PET-OMAD-S (machine-learned potential) gives fcc lithium a volume per atom of 20.2 Å3/atom. As measured, Li (Fm-3m) has a volume of 21.35 Å³/atom (diffraction).

PBEsol gives cubic boron arsenide in F4̄3m a volume per atom of 13.6 Å3/atom. In experiments on BAs (F-43m), the volume is 13.63 Å³/atom (diffraction).

PBEsol predicts that B2 YCu has a volume per atom of 20.1 Å3/atom.

AM05 gives hcp yttrium in P6₃/mmc a volume per atom of 31.6 Å3/atom. As measured, it has a volume of 33.01 Å³/atom (diffraction).

LDA predicts that AlBN2 in R3m (+3% biaxial strain in the (0001) plane) has a volume per atom of 8.4 Å3/atom.

PET-MAD-S 1.6 (machine-learned potential) predicts that cubic TaWTi₂ in Fm3̄m has a volume per atom of 16.7 Å3/atom.

r2SCAN gives cubic YHg in Pm3̄m a volume per atom of 25.6 Å3/atom. Experiment gives it a volume of 24.92 Å³/atom (diffraction).

bond-order (force field) gives gallium arsenide (GaAs) (uniaxial strain ∥ [110]: +1.2%) a volume per atom of 22.8 Å3/atom. Measurements on unstrained GaAs (F-43m) find a volume of 22.59 Å³/atom (diffraction).

PBE predicts that cubic rhenium trioxide (under biaxial strain of -1.2% in the (001) plane) has a volume per atom of 13.2 Å3/atom. In the lab, unstrained ReO3 (Pm-3m) shows a volume of 13.02 Å³/atom (diffraction).

LDA gives orthorhombic TiAl₂ in Cmcm a volume per atom of 15.4 Å3/atom. Measurements on TiAl2 (Cmmm) find a volume of 16.09 Å³/atom (diffraction).

LDA predicts that MoPt2-type VPt₂ has a volume per atom of 13.9 Å3/atom. Experimentally, it has a volume of 14.39 Å³/atom (diffraction).

PBEsol predicts that cubic Ag₂AuGe in F4̄3m has a volume per atom of 17.1 Å3/atom.